Co2In4SnZr4 (P2/m, #10) | r2SCAN | d(log moment)/d(log volume): 1.45 | bulk modulus (K): 101 GPa
CdI6Rb2Sr (R-3, #148) | r2SCAN+rVV10 | NN Cd–I separation: 2.98 Å | NN Sr–I separation: 3.24 Å | NN Rb–I separation: 3.62 Å
Ag3Se2 (P-421m, #113) | r2SCAN (remark: metallic, and in good metals electrons carry most of the heat) | Pugh ratio (K/G): 5.68 | speed of sound (longitudinal): 3.26 km s⁻¹ | shear sound velocity: 1.23 km s⁻¹ | vm: 1.40 km s⁻¹ | θD: 146 K | minimum lattice thermal conductivity κ_min: 0.39 W/mK
CsF6NpRb (P-31c, #163) | r2SCAN+U | energy separation between the spin-up and spin-down valence band maxima: 2.72 eV | onset of opposite-spin states above the bottom of the conduction band: 0.24 eV
α-Ti(HPO4)2·H2O | r2SCAN+rVV10 | V/N: 9.8 Å³ per atom; vs lab value: volume = 10.18 Å³/atom (diffraction)
C17H15NO4 (P1, #1) | r2SCAN+rVV10 | ΔE(VB1–VB2): 0.03 eV
AlB2Y2 (Cmmm, #65) | r2SCAN | R(450 nm): 47 % | R(550 nm): 45 % | R(633 nm): 43 % | R(650 nm): 42 %
CeNi2P2 (I4/mmm, #139) | r2SCAN | calculated band gap: 0.00 eV
Ir2NiV3 (Cmmm, #65) | r2SCAN | unscreened intraband plasma energy: 5.02 eV | lowest of the three principal unscreened plasma energies: 3.97 eV | energy of the lowest-lying plasmon: 12.76 eV | αs (opaque sample): 35 % | visible light transmittance of a 10 nm film: 10 % | width of the hyperbolic frequency range: 0.00 eV
HgTe3Zn2 (Cc, #9) | HSE06 | calculated lowest direct bandgap: 1.44 eV | calculated band gap with SOC: 1.14 eV | calculated direct gap Eg,dir with spin-orbit coupling included: 1.14 eV
Cu3O12Rh4Sr (Im-3, #204) | r2SCAN+U | density of states at the Fermi energy: 0.36 per eV per atom
Ag2Al7Yb3 (R-3m, #166) | r2SCAN | maximum ρλ over the transport axes: 29.1 ×10⁻¹⁶ Ω m²
PdPt8W2 (C2/m, #12) | r2SCAN | maximum ρλ over the transport axes: 19.3 ×10⁻¹⁶ Ω m²
BaBiCoO4 (P-1, #2) | r2SCAN+U | m*h (9° off [10−1]): 10 m_e | m*h (3° off [110]): 39 m_e
Ni3RhSi4Zr2 (P-4m2, #115) | r2SCAN | Fermi-level DOS projected onto Zr 4d orbitals (per eV per Zr atom): 0.52 | Fermi-level DOS projected onto Ni 3d orbitals (per eV per Ni atom): 0.20 | Fermi-level DOS projected onto Rh 4d orbitals (per eV per Rh atom): 0.29 | Fermi-level DOS projected onto Si 3p orbitals (per eV per Si atom): 0.11
CsLuS5U (Cmcm, #63) | r2SCAN+rVV10 | avg. Bader charge (Cs): 0.82 e | avg. Bader charge (Lu): 1.98 e | avg. Bader charge (U): 2.10 e | avg. Bader charge (S): -0.98 e